Calculated properties

Q: What does PBEsol give for Ca3MgF8 (Immm) (on the lattice of MgCd3F8)?
A: The calculated smallest direct gap is 6.816 eV.

Q: What does r2SCAN give for GaTaO4 (Cmmm) (+1% uniaxial strain along [100])?
A: The lowest optical phonon at the zone centre (negative if imaginary) is 102.7 cm⁻¹, the mean lattice thermal conductivity at 300 K is 18.00 W/(m K) and the mean lattice thermal conductivity at 300 K with a single isotope of each element is 18.05 W/(m K).

Task: estimate the r²SCAN+D3(BJ)-ATM result for Sr3CaF8 (I4/mmm).
Answer: volume 15.3 Å³/atom

Task: estimate the LDA result for GaAl3N2Sb2 (P-4m2) (remark: doubtful: it includes the strain energy of another functional's geometry).
Answer: formation energy -0.64 eV/atom

Task: estimate the PET-OMAD-S+D3(BJ) (machine-learned potential) result for Cu2ZnSnS3Se (P1) (under uniaxial strain of -1% in the [010] direction).
Answer: volume 19.5 Å³/atom

Task: estimate the PBEsol result for Hg4SeTe3 (I-42m) (in the unit cell of Cd4SeTe3) (remark: without LO-TO splitting).
Answer: highest zone-center phonon 161 cm-1

Q: What does PBEsol+D3(BJ) give for Ga2TeS (P63mc) (+2.4% biaxial strain in the (0001) plane)?
A: The energy relative to the unstrained cell is 8.302 meV/atom and the mean in-plane stress, positive in tension is 2.143 GPa.

Task: estimate the r2SCAN result for Sn2Te3 (R-3m) (remark: doubtful: it includes the strain energy of another functional's geometry).
Answer: formation energy -0.22 eV/atom

Task: estimate the LMBJ result for SrAl2C2 (P-3m1) (+2.4% biaxial strain in the (0001) plane, other dimensions held).
Answer: calculated band gap 1.08 eV

Task: estimate the r2SCAN result for tellurium (Pm-3m) (under 4.5 GPa).
Answer: volume 30.3 Å³/atom
As measured, Te (P3121) at ambient pressure has a volume of 34.00 Å³/atom (diffraction).

Task: estimate the PBEsol result for BeZn4S5 (I-4m2).
Answer: hole mass (harmonic mean over directions) 0.408 m_e, shear modulus (Hill average) 38.65 GPa, Young's modulus (Hill average) 100.2 GPa, elastic constant C11 141.4 GPa and elastic constant C12 37.59 GPa

Q: What does PBE0 give for Al2SiTe (I-42d) (+1.5% [001]/[100] shear strain)?
A: The lowest optical phonon at the zone centre (negative if imaginary) is 80.58 cm⁻¹.

Task: estimate the PBEsol result for Cd2SSe (R3m) ((0001) biaxial strain, ε = +1.5%).
Answer: energy relative to the unstrained cell 3.325 meV/atom and mean in-plane stress, positive in tension 1.354 GPa

Task: estimate the MACE-MPA-0 (machine-learned potential) result for Cu2TiAs2 (P-3m1).
Answer: shear modulus (Hill average) 38.85 GPa, Young's modulus (Hill average) 103.2 GPa, elastic constant C11 148.7 GPa, elastic constant C12 71.47 GPa, elastic constant C13 72.67 GPa and elastic constant C33 169.1 GPa

Task: estimate the r2SCAN result for Zr3Cu2 (I4/mmm).
Answer: density 7.209 g/cm³, mean distance to the nearest neighbour 2.782 Å, lattice constant a 3.270 Å, lattice constant c 17.26 Å and mean distance from the Zr site to its 14 nearest neighbours 3.181 Å

Q: What does PBEsol+U give for cesium hexafluoroosmate(V) (R-3m)?
A: The lowest optical phonon at the zone centre (negative if imaginary) is -49.84 cm⁻¹.

Task: estimate the LDA result for MgAg2Zn (Fm-3m).
Answer: bulk modulus 105 GPa

Task: estimate the r2SCAN result for Sc4HfZrIn2 (I4/mmm).
Answer: density of states within about 0.4 eV of the Fermi level 0.898 states/eV per atom, highest zone-centre vibration of the computed cell 234.5 cm⁻¹ and energy of mixing from Sc2ZrIn and Sc2HfIn in the P4/mmm structure 0.765 meV/atom

Q: What does r2SCAN give for bct silicon (I4/mmm) (under uniaxial strain of +0.75% in the [001] direction)?
A: The mean transverse strain is -0.152 %.

Q: What does PBEsol give for vanadium dioxide(R) (under 4.5 GPa)?
A: The lowest optical phonon at the zone centre (negative if imaginary) is -229.6 cm⁻¹.

Task: estimate the rVV10 result for Nb2WC2 (R3m).
Answer: density of states within about 0.2 eV of the Fermi level 0.516 states/eV per atom

Task: estimate the r2SCAN result for GaAlNAs (R3m).
Answer: density of states within about 0.2 eV of the Fermi level 0.100 states/eV per atom

Q: What does EAM (force field) give for FePtNi10 (C2/m) (-1.6% uniaxial strain along [010])?
A: The lowest optical phonon at the zone centre (negative if imaginary) is 81.08 cm⁻¹.

Task: estimate the MS-PBEl result for IrCuAl4 (I422).
Answer: density of states within about 0.2 eV of the Fermi level 0.361 states/eV per atom

Task: estimate the LDA result for GaAlAsSb (Pmm2).
Answer: calculated smallest direct gap 0.325 eV

Task: estimate the HSE06 result for MoPd3 (I4/mmm).
Answer: density of states within about 0.2 eV of the Fermi level 0.523 states/eV per atom, mean Fermi velocity 5.435 10⁵ m/s, shear modulus (Hill average) 98.50 GPa, Young's modulus (Hill average) 259.3 GPa, elastic constant C11 322.3 GPa and elastic constant C12 212.8 GPa

Q: What does vdW-DF-C09 give for K2NaLiSSe (Pmm2) ((100)-plane biaxial strain: +1%, cell clamped out of plane)?
A: The energy relative to the unstrained cell is 0.991 meV/atom and the mean in-plane stress, positive in tension is 0.616 GPa.

Q: What does PBEsol give for Sr2MnO3 (Immm) (under uniaxial strain of +0.5% in the [010] direction)?
A: The density of states within about 0.2 eV of the Fermi level is 0.187 states/eV per atom, the spin polarisation near the Fermi level is -21.67 %, the largest spin moment on one atom is 2.766 μB, the energy relative to the unstrained cell is 0.255 meV/atom and the uniaxial stress, positive in tension is 1.020 GPa.

Q: What does PET-OMAD-S (machine-learned potential) give for CuAgZnTiS4 (I-4)?
A: The volume is 19.6 Å³/atom.

Q: What does PET-OMat-S (machine-learned potential) give for Ag3Ga (Pm-3m) ((111) biaxial strain, ε = +1.6%)?
A: The volume is 17.8 Å³/atom.

Q: What does BLYP give for CaCd2GeSi (I4mm)?
A: The density of states within about 0.2 eV of the Fermi level is 0.419 states/eV per atom.

Task: estimate the HSE06 result for RhAgTe4 (P2/m).
Answer: volume 26.8 Å³/atom